DFT results

Calculations on AcBaIO₂ in I4mm with HSE06 yield a computed band gap of 4.43 eV.
With SCAN, we obtain for Ag₃AlGa₂Li₃Sc₃ in Imm2 (remark: doubtful: the gap is so narrow that the bands may be crossed or inverted) a computed band gap of 0.08 eV.
With r2SCAN, we obtain for Br₄InK₃ in I4/mmm (+3.6% biaxial strain in the (001) plane, other dimensions held) a computed band gap of 2.96 eV.
With HSE03, we obtain for As₃Ga₅N₂ in R3m (at 3 GPa) a computed band gap of 0.00 eV.
With HSE06, we obtain for InGa4N2As3 in R3m a computed band gap of 0.00 eV.
With AM05, we obtain for AgAuCa₂O₄ in C2/m a computed band gap of 1.05 eV.
With RS-DDH, we obtain for MgGeN2 in I-42d a computed band gap of 4.25 eV. In experiments on MgGeN2 (Pna21), the band gap is 4.28 eV (film, optical transmittance).
With PBE0, we obtain for GeP₄PbZn₂ in I4̄ a computed band gap of 1.89 eV.